Compound & Space group & Case & Method & Result & measured \\
\hline
C₅P₄ & R3c, no. 161 & external pressure of 1.5 GPa & r²SCAN+D3(BJ) & a 9.439 angstrom; unit-cell edge length c 13.03 angstrom; mass density 1.823 g/cm^3; mean nearest-neighbor separation 1.507 angstrom; smallest first-neighbour distance of phosphorus 1.544 angstrom; longest P bond length in the first coordination shell 1.546 angstrom & - \\
tantalum tetratelluride & P4/mcc, no. 124 & uniaxial strain ε = -0.8% along [001] & DFT (r2SCAN) & a 6.623 angstrom; unit-cell edge length c 6.860 angstrom; mass density 7.630 g/cm^3; mean nearest-neighbor separation 2.888 angstrom; smallest first-neighbour distance of tantalum 2.888 angstrom; longest Ta bond length in the first coordination shell 2.888 angstrom & unstrained TaTe4 (P4/mcc): a = 6.51, c = 6.81 Å (powder X-ray diffraction) \\
In₃AlP₄ (indium aluminum phosphide) & Pmm2, no. 25 & - & hybrid DFT (HSE06) & a 4.093 angstrom; b 8.193 angstrom; unit-cell edge length c 5.786 angstrom; mass density 4.239 g/cm^3; mean nearest-neighbor separation 2.461 angstrom; average bond length from P to its 4 closest atoms 2.509 angstrom & - \\
CaMg₂Bi₂ intermetallic & P3̄m1, no. 164 & -1.5% isotropic strain within the (0001) plane & DFT (r2SCAN) & a 4.676 angstrom; unit-cell edge length c 7.770 angstrom; mass density 5.718 g/cm^3; mean nearest-neighbor separation 2.967 angstrom; smallest first-neighbour distance of bismuth 2.884 angstrom; longest Bi bond length in the first coordination shell 3.295 angstrom & unstrained CaMg2Bi2 (Al2CaSi2 type, P-3m1): density = 5.8 g/cm³ (direct density measurement); unstrained CaMg2Bi2 (P-3m1): a = 4.73, c = 7.68 Å (diffraction) \\
strontium metasilicate & Pm3̄m, no. 221 & - & DFT (r2SCAN) & a 3.658 angstrom; mass density 5.555 g/cm^3; mean nearest-neighbor separation 1.980 angstrom; smallest first-neighbour distance of strontium 2.586 angstrom; longest Sr bond length in the first coordination shell 2.586 angstrom & SrSiO3 (hexagonal SrSiO3): density = 3.65 g/cm³ (single crystal) \\
SrBi₂O₄ (strontium bismuth oxide) & R3̄m, no. 166 & - & rVV10 & a 4.027 angstrom; unit-cell edge length c 29.55 angstrom; mass density 6.834 g/cm^3; mean nearest-neighbor separation 2.209 angstrom; smallest first-neighbour distance of strontium 2.580 angstrom; longest Sr bond length in the first coordination shell 2.580 angstrom & SrBi2O4 (C2/m): density = 7.392 g/cm³ (from XRD lattice parameters) \\
Sn₂Si₂CGe₃ & Amm2, no. 38 & uniaxial strain ε = -3% along [001] & DFT (r2SCAN) & a 3.897 angstrom; b 7.998 angstrom; unit-cell edge length c 10.93 angstrom; mass density 5.105 g/cm^3; mean nearest-neighbor separation 2.278 angstrom; smallest first-neighbour distance of germanium 2.338 angstrom & - \\
Cu₂InAlSe₄ (copper indium aluminum selenide) & I4̄, no. 82 & +0.75% isotropic strain within the (001) plane & hybrid DFT (HSE06) & a 5.777 angstrom; unit-cell edge length c 11.28 angstrom; mass density 5.162 g/cm^3; mean nearest-neighbor separation 2.448 angstrom; smallest first-neighbour distance of indium 2.601 angstrom; longest In bond length in the first coordination shell 2.601 angstrom & - \\
CdAlAsSe & R3m, no. 160 & - & DFT (r2SCAN) & a 4.120 angstrom; unit-cell edge length c 20.74 angstrom; mass density 4.793 g/cm^3; mean nearest-neighbor separation 2.482 angstrom & - \\
BaMg2Sb2 & I4/mmm & - & DFT (r2SCAN) & a 4.572 angstrom; unit-cell edge length c 14.82 angstrom; mass density 4.604 g/cm^3; mean nearest-neighbor separation 3.056 angstrom; average bond length from Mg to its 8 closest atoms 3.054 angstrom & BaMg2Sb2 (Al2CaSi2 type, P-3m1): density = 4.47 g/cm³ (X-ray density) \\
Ta₃W₂Mo intermetallic & Cmm2, no. 35 & - & DFT (r2SCAN) & a 3.219 angstrom; b 4.623 angstrom; unit-cell edge length c 13.54 angstrom; mass density 16.59 g/cm^3; mean nearest-neighbor separation 2.736 angstrom & - \\
Na₂PdO₃ (sodium palladium oxide) & C2/m, no. 12 & - & DFT (r2SCAN) & a 5.374 angstrom; b 9.308 angstrom; unit-cell edge length c 5.590 angstrom; mass density 5.035 g/cm^3; mean nearest-neighbor separation 2.115 angstrom; conventional unit cell angle β 109.0 degrees & Na2PdO3 (hexagonal, α-NaFeO2 type, R-3m): density = 4.92 g/cm³ (X-ray density, X-ray diffraction) \\
In3SeS & P2/m & - & DFT (r2SCAN) & a 6.979 angstrom; b 3.995 angstrom; unit-cell edge length c 9.615 angstrom; mass density 5.822 g/cm^3; mean nearest-neighbor separation 2.799 angstrom; conventional unit cell angle β 104.3 degrees & - \\
LiZrSe₂ (lithium zirconium selenide) & P3̄m1, no. 164 & - & DFT (r2SCAN) & a 3.743 angstrom; unit-cell edge length c 6.667 angstrom; mass density 5.256 g/cm^3; mean nearest-neighbor separation 2.728 angstrom; smallest first-neighbour distance of lithium 2.727 angstrom; longest Li bond length in the first coordination shell 2.727 angstrom & - \\
Sc₂ZnAl intermetallic & Fm3̄m, no. 225 & - & DFT (r2SCAN) & a 6.716 angstrom; mass density 3.996 g/cm^3; mean nearest-neighbor separation 2.908 angstrom & - \\
In₃AlP₂As₂ & Amm2, no. 38 & - & hybrid DFT (HSE06) & a 4.159 angstrom; b 8.348 angstrom; unit-cell edge length c 11.80 angstrom; mass density 4.730 g/cm^3; mean nearest-neighbor separation 2.498 angstrom; smallest first-neighbour distance of phosphorus 2.455 angstrom & - \\